Calculations on In4Ga2As2PSb3 (C2) with GGA-PBEsol yield a formation energy referenced to the C2 phases of In4Ga2P3Sb3 and In4Ga2As3Sb3 of -1.093 meV atom⁻¹.

With GGA-PBEsol, we obtain for CsB3H3 (Fm-3m) a heat of formation of -0.3 eV/atom.

Calculations on NbGaC2(11-20) (P-3m1) (8.8 Å film) with GGA-PBE yield a calculated band gap Eg of 0.0 eV.

With WC, we obtain for InGaS2(100) (Pmn2_1) (3.8 Å film) (remark: doubtful: it includes the strain energy of another functional's geometry) a surface energy of 0.3 J/m^2.

With DFT-LDA, we obtain for a neutral N interstitial in NiAl7 (C2/m) (32-atom cell) a density of electronic states g(E) within roughly 0.4 eV on either side of the Fermi level of 0.358 states/eV per atom.

Calculations on a 2D form of As2Se3 (P2_1/c) (1 layer) with HSE06@PBE yield an electron affinity χ of 3.5 eV.

With GGA-PBEsol, we obtain for GaAlPN (Pmm2) a unit-cell parameter a of 3.487 Å, a lattice parameter b of 3.530 Å and a unit-cell edge length c of 4.895 Å.

With DFT-LDA, we obtain for the (0001) surface of A-type Y2O3 (P-3m1) (11.6 Å film) an electron affinity χ of 2.6 eV. Experiment gives Y2O3 (Ia-3) an electron affinity of 1.84 eV.

Calculations on ZnGeAsP (I2_12_12_1) with GGA-PBEsol yield a unit-cell parameter a of 5.517 Å, a lattice parameter b of 5.561 Å, a unit-cell edge length c of 10.97 Å, a volumetric mass density of 4.811 g/cm³, an average nearest-neighbor distance of 2.374 Å and a mean Zn–neighbor distance (4 nearest neighbors) of 2.391 Å.

With GGA-PBE, we obtain for YCu2Ge2 (I4/mmm) a density of electronic states g(E) within roughly 0.2 eV on either side of the Fermi level of 0.226 states/eV per atom.

With PET-OMAD-S (machine-learned potential), we obtain for the (010) surface of WMo (Cmme) (6.7 Å film) a surface energy of 3.3 J/m^2.

With GGA-PBEsol, we obtain for F on the H site in MoH (P4_2/mmc) (6.25% F) a density of electronic states g(E) within roughly 0.4 eV on either side of the Fermi level of 0.561 states/eV per atom.

Calculations on TaNb5N6 (P-62m) with r²SCAN yield a unit-cell parameter a of 5.138 Å, a unit-cell edge length c of 5.592 Å, a volumetric mass density of 9.474 g/cm³, an average nearest-neighbor distance of 2.203 Å and a mean Nb–neighbor distance (6 nearest neighbors) of 2.214 Å.

With PET-OMat-S (machine-learned potential), we obtain for LaY3N4 (Pm-3m) an average volume per atom of 16 Å^3/atom.

Calculations on the (100) surface of Mo3Ag2 (C2/m) (20.4 Å film) with DFT-LDA yield a density of electronic states g(E) within roughly 0.2 eV on either side of the Fermi level of 0.709 states/eV per atom.

Calculations on neutral S on the Ge site in GeS2 (I-42d) (24-atom cell, Ge-rich) with GGA-PBE yield a defect formation energy of 3.7 eV.

With GGA-PBEsol, we obtain for Pb substituting for Sb in K2Sb2Al2O7 (P-3m1) (1 in 4) a calculated largest gap near EF of 2.760 eV and a calculated highest occupied to lowest unoccupied eigenvalue gap of 0.304 eV.

Calculations on SrAg2(110) (Imma) (6.2 Å film) with GGA-PBE yield a surface energy of 0.7 J/m^2.

With PBE+D3(BJ), we obtain for S substituting for Se (site 4 of 7) in Hf4Se7Te (Pm) (1 in 14) a unit-cell parameter a of 6.456 Å, a lattice parameter b of 3.718 Å, a unit-cell edge length c of 12.36 Å, an average bond length at the dopant site (3 nearest neighbors) of 2.543 Å and a change in cell volume per atom of -0.563 %.

With GFN1-xTB (tight binding), we obtain for Bi on the Pt site in a sheet of PtSe2 (14.3% Bi) a density of electronic states g(E) within roughly 0.4 eV on either side of the Fermi level of 0.256 states/eV per atom.

Calculations on a neutral In vacancy (site 2 of 5) in In5PAs4 (Cm) (30-atom cell, from the pure elements) with GGA-PBEsol (remark: doubtful) yield a defect formation energy of 3.2 eV.

Calculations on a neutral Al-on-Sc antisite in C15 ScAl2 (Fd-3m) (24-atom cell, Sc-rich) with GGA-PBE yield a defect formation energy of 2.5 eV.

Calculations on PtCu4(10-11) (R-3m) (4.5 Å film) with r²SCAN yield a workfunction of 4.7 eV.

Calculations on a (001) thin film of CrO2 (about 7 Å thick, with S for the outermost O) with GGA-PBEsol yield a workfunction of 5.3 eV.

Calculations on Li4SrSe2I2 (P4/mmm) with GGA-PBEsol yield a calculated largest gap near EF of 2.048 eV and a calculated highest occupied to lowest unoccupied eigenvalue gap of 2.048 eV.

Calculations on Si on the B site in ScBSe3 (I-4m2) (under -1.5% of biaxial strain in the (001) plane (on the ordered crystal's own axes), 1 in 5) with SevenNet-0 (machine-learned potential) yield an energy of substitution of -1.2 eV.

With GGA-PBEsol, we obtain for L12-ordered Fe3Pt an average volume per atom of 12 Å^3/atom. Measurements on it find a volume of 12.97 Å³/atom (diffraction).

Calculations on a neutral Si vacancy (next to 2 Pd, 4 Pt and 2 Si) in Pt3PdGeSi3 (Pm) (32-atom cell) with r²SCAN yield a density of electronic states g(E) within roughly 0.4 eV on either side of the Fermi level of 0.227 states/eV per atom.

Calculations on delta-HfN(001) (4.5 Å film) with GGA-PBE yield a density of electronic states g(E) within roughly 0.2 eV on either side of the Fermi level of 0.471 states/eV per atom.

Calculations on Mg on the Li site (site 1 of 2) in Li2AgF4 (C2/c) (25% Mg) with GGA-PBE (remark: doubtful: the average over energy may be far from the value at the Fermi level itself, and can even change the other way) yield a density of electronic states g(E) within roughly 0.4 eV on either side of the Fermi level of 0.304 states/eV per atom.

With DFT-LDA, we obtain for PtPdNi2 (Pmmm) a density of electronic states g(E) within roughly 0.2 eV on either side of the Fermi level of 1.734 states/eV per atom, a spin polarization P close to the Fermi level of -53.52 % and a largest on-site spin moment of 0.692 Bohr magnetons.

Calculations on RuCuAl4(100) (P4/nmm) (4.1 Å film) with r²SCAN+SOC yield a density of electronic states g(E) within roughly 0.2 eV on either side of the Fermi level of 0.541 states/eV per atom.